AlBP₂ in P3m1, No. 156, P = 3 GPa / PET-OMAD-S (machine-learned potential) / volume: 15 Å³ per atom
Cd₂ZnO₃ in Cmc2₁, No. 36 / DFT-r2SCAN / volume: 15 Å³ per atom
SnGeS₂ in Pm, No. 6 / rev-vdW-DF2 / volume: 23 Å³ per atom
Zn₂Pb₂Se₃Te in R3m, No. 160 / PET-OMAD-S (machine-learned potential) / volume: 31 Å³ per atom
PdCo8 in I4/mmm, +3% biaxial strain in the (001) plane / HSEsol (remark: doubtful: the cells may be in different spin or electronic states, so their differences needn't come from the stated change) / volume: 12 Å³ per atom
AgPtMg₂ in Fm3̄m, No. 225 / DFT-PBEsol / volume: 16 Å³ per atom
rock-salt TiN in Fm-3m / DFT (LDA) / volume: 9 Å³ per atom [experiment: volume 9.49 Å³/atom (diffraction)]
RuW₂Nb₂Ta in Cmmm, No. 65 / PET-OMAD-S (machine-learned potential) / volume: 16 Å³ per atom
Ca₂BaS₃ in P3̄m1, No. 164 / DFT-PBEsol / volume: 25 Å³ per atom
ZrHf₂Sc₉ in Immm, No. 71, uniaxial strain ∥ [010]: -1.5% / HSEsol / volume: 23 Å³ per atom
RbLi2BiBr3Cl3 in P1, -1% biaxial strain in the (100) plane / DFT-r2SCAN / volume: 32 Å³ per atom
ZnPtSr₂ in R3m, No. 160 / DFT-r2SCAN / volume: 33 Å³ per atom
IrSrAs in P6₃/mmc, No. 194 / rSCAN / volume: 23 Å³ per atom
Si2GeSn in P3m1, -2% biaxial strain in the (10-10) plane / DFT-PBEsol / volume: 23 Å³ per atom
MoTaSi₂As₂ in P4mm, No. 99 / PET-OMAD-S (machine-learned potential) / volume: 15 Å³ per atom
tetradymite-type Sb₂SeTe₂ / MACE-MPA-0+D3(BJ) (machine-learned potential) / volume: 30 Å³ per atom [experiment: volume 30.32 Å³/atom (302 K, diffraction)]
Al₂Pt₄TiY in P6̄m2, No. 187 / DFT-PBEsol / volume: 17 Å³ per atom
LaBa₃N₄ in I4/mmm, No. 139 / DFT-PBEsol / volume: 21 Å³ per atom
In₃Ni₂Sr in P6/mmm, No. 191 / DFT-r2SCAN / volume: 21 Å³ per atom
Zn₄CdSeTe₄ in R3m, No. 160 / r²SCAN+D4 / volume: 28 Å³ per atom
AuPtAg₁₀ in Fmmm, No. 69, (100) in-plane biaxial strain of -1.5% / SOGGA / volume: 16 Å³ per atom
Ca₂SeH₂ in I4/mmm, No. 139 / PET-OMAD-S (machine-learned potential) / volume: 16 Å³ per atom
Pt₅Re in Cmmm, No. 65 / DFT-r2SCAN / volume: 15 Å³ per atom
PbSnCa₆NF in F4̄3m, No. 216 / SevenNet-0 (machine-learned potential) / volume: 24 Å³ per atom